First-principles data

Crystal, Space group, System, Theory, Volume [Å³ per atom], measured
MgZn4Se4Te, Imm2, -3.6% biaxial strain in the (001) plane, PET-MAD-S 1.6+D3(BJ) (machine-learned potential), 23.3, -
orthorhombic Cs3NbO2S2, Imm2, -, PBEsol, 35.2, -
tetragonal BaMgAsF, P4/nmm, -, PBEsol, 22.5, -
monoclinic ZrMnO4, P21/c, -, PBEsol, 10.8, -
C6H10Cl4N4Sn, P-1, -, rVV10, 13.4, -
monoclinic Ti5Zn2, C2/m, -, r²SCAN, 16.1, -
monoclinic PdFe8Pt3, P2/m, -, r²SCAN, 13.4, -
orthorhombic Au2Cu2SnBi, Fmm2, -, r²SCAN, 19.2, -
hexagonal MnAl6Ga2, P-62m, -, MACE-MPA-0 (machine-learned potential), 15.4, -
monoclinic In6PBi2Sb3, Cm, -, N12, 34.3, -
Cu2ZnGeS4, Ama2, -, PBEsol, 18.4, -
monoclinic Co2Cu5Ni5, C2/m, (001) in-plane biaxial strain of +0.75%, EAM (force field), 11.4, -
PrMo2Si2C, P4/mmm, -0.75% biaxial strain in the (001) plane, r2SCAN+rVV10, 15.9, "unstrained PrMo2Si2C (P4/mmm): volume = 16.01 Å³/atom (295 K, diffraction)"
La3Li2Sn2, Immm, -2.4% biaxial strain in the (001) plane, PET-MAD-S 1.6 (machine-learned potential), 28.4, -
monoclinic CaC2N2S2, C2/c, -, r²SCAN, 17.3, volume = 17.37 Å³/atom (diffraction)
Ag, Im-3m, -, PBEsol, 16.8, Ag (Fm-3m): volume = 17.06 Å³/atom (diffraction)
trigonal HfZr3Sb2As2, P3m1, -, SevenNet-0 (machine-learned potential), 22.4, -
tetragonal CaFeCoC2, I-4m2, -, HSE06, 11.4, -
tetragonal LuSi2, I41/amd, -, PET-MAD-S 1.6 (machine-learned potential), 18.0, LuSi2 (P6/mmm): volume = 16.44 Å³/atom (diffraction)
C14H18Ag2Cl4N2, C2/m, +1.5% biaxial strain in the (001) plane, rVV10, 11.3, -
trigonal BeCd5Te6, P3m1, -, SevenNet-l3i5 (machine-learned potential), 34.2, -
hexagonal CuSn6Sb2, P-62m, -, r²SCAN, 26.3, -
cubic Ni3Si, Pm-3m, (110) in-plane biaxial strain of -2%, LDA, 9.9, -
tetragonal K2NiCl5, I4mm, -, HISS, 28.1, -
rhombohedral NaLaZr2O6, R3, -, PET-MAD-S 1.6 (machine-learned potential), 13.5, -
tetragonal Ti5Ir, P4/mmm, -, r2SCAN+D3(BJ)-ATM, 16.2, -
AlB2-type WB2, -, -, TM, 8.7, volume = 8.03 Å³/atom (diffraction)
W, -, -, PBEsol+SOC, 15.6, volume = 15.85 Å³/atom (diffraction)
NbAu2, P6/mmm, -, MACE-MPA-0 (machine-learned potential), 17.5, volume = 16.89 Å³/atom (diffraction)
Bi2Ge2O7, C2/m, -, PBEsol, 14.8, -
monoclinic Ag2SnSbS4, P2/m, -, r²SCAN, 20.8, -
PdHg2Zn2, R-3m, -, r2SCAN+SOC, 16.9, -